Q: What does MS-PBEl give for AuAg2Na3F6 [C2/m] ((001) in-plane biaxial strain of +1.6%)?
A: The average volume per atom is 16.6 A^3/atom.

Q: What does mBEEF give for InAu2Sb [R-3m] (+1.6% uniaxial strain along [1-100])?
A: The average volume per atom is 22.4 A^3/atom.

Task: estimate the PET-OMAD-S (machine-learned potential) result for Hg2Zn3SSe4 [R3m] (+1.2% biaxial strain in the (11-20) plane).
Answer: average volume per atom 24.5 A^3/atom

Q: What does GGA-PBEsol give for ScRb2CsP2O8 [P-3m1]?
A: The average volume per atom is 15.3 A^3/atom.

Q: What does GGA-PBEsol give for AlCuMg2Se4 [I-42m] ((100) in-plane biaxial strain of -1.5%)?
A: The average volume per atom is 23.4 A^3/atom.

Q: What does r²SCAN give for CaBaSe2 [R-3m]?
A: The average volume per atom is 31.2 A^3/atom.

Task: estimate the EAM (force field) result for Pt5Zr [Cmmm].
Answer: average volume per atom 16.5 A^3/atom

Q: What does HSE give for Al2Pt2Ir [P-3m1] (at 5 GPa)?
A: The average volume per atom is 14.7 A^3/atom.

Q: What does GGA-PBEsol give for Ge6S3Se2Te [C2/m]?
A: The average volume per atom is 21.2 A^3/atom.

Task: estimate the r²SCAN result for VO3 [P6322].
Answer: average volume per atom 11.2 A^3/atom

Task: estimate the MACE-MPA-0 (machine-learned potential) result for GaAlNa2S3Te [P1].
Answer: average volume per atom 25.6 A^3/atom

Task: estimate the GGA-PBEsol result for ScCsSeTe [R3m].
Answer: average volume per atom 31.1 A^3/atom

Task: estimate the r²SCAN+rVV10 result for VMnIrNi [Pmmm] (remark: doubtful).
Answer: average volume per atom 12.6 A^3/atom

Q: What does r²SCAN give for AgZnTi4Zr6 [I4/mmm]?
A: The average volume per atom is 20.0 A^3/atom.

Q: What does vdW-DF2 give for Al2GaAs3 [I-4m2] (at 2 GPa)?
A: The average volume per atom is 24.3 A^3/atom.

Task: estimate the PET-OMAD-S (machine-learned potential) result for In2SnTe2S3 [P1].
Answer: average volume per atom 34.0 A^3/atom

Q: What does r²SCAN give for IrIn2 [Fm-3m]?
A: The average volume per atom is 21.4 A^3/atom.

Q: What does GGA-PBEsol give for CaF2 [Fm-3m] (-2.25% uniaxial strain along [111])?
A: The average volume per atom is 13.2 A^3/atom.
Experimentally, unstrained CaF2 (Fm-3m) has a volume of 13.50 Å³/atom (100 K, diffraction).

Task: estimate the vdW-DF3-opt1 result for NiY2Mg [Cmmm].
Answer: average volume per atom 22.7 A^3/atom

Task: estimate the BEEF-vdW result for Al2P [C2/m].
Answer: average volume per atom 16.9 A^3/atom

Q: What does GGA-PBEsol give for AlGa4N2As3 [R3m]?
A: The average volume per atom is 17.8 A^3/atom.

Task: estimate the HSE result for Na3InI2Cl4 [P-1] (+1% biaxial strain in the (001) plane).
Answer: average volume per atom 30.4 A^3/atom

Task: estimate the LDA result for C40 CrSi2.
Answer: average volume per atom 11.5 A^3/atom
In the lab, it shows a volume of 12.02 Å³/atom (diffraction).

Task: estimate the LDA result for Sc2GeTe [P6_3/mmc].
Answer: average volume per atom 21.8 A^3/atom

Task: estimate the r²SCAN result for ZrSe2 [P2_1/m].
Answer: average volume per atom 23.6 A^3/atom

Task: estimate the LDA result for Al2InB2N5 [Imm2].
Answer: average volume per atom 9.0 A^3/atom

Q: What does mBEEF give for HfTa5Sn2 [P-4m2]?
A: The average volume per atom is 18.4 A^3/atom.

Task: estimate the HISS+SOC result for In3AgSb2Te2 [P-4m2] ((001) in-plane biaxial strain of +1%).
Answer: average volume per atom 34.4 A^3/atom

Task: estimate the GGA-PBEsol result for Pt3Se4S4 [R3].
Answer: average volume per atom 19.0 A^3/atom

Task: estimate the r²SCAN result for TiO2-II [Pbcn] (remark: doubtful: two programs disagree under PBEsol).
Answer: average volume per atom 10.2 A^3/atom
When TiO2 (P42/mnm) is measured, the volume is 10.40 Å³/atom (diffraction).

Q: What does GGA-PBEsol give for TaCoIrAl [Pmmm]?
A: The average volume per atom is 13.9 A^3/atom.

Task: estimate the r²SCAN result for Al2CuAgTi2 [P-6m2].
Answer: average volume per atom 15.6 A^3/atom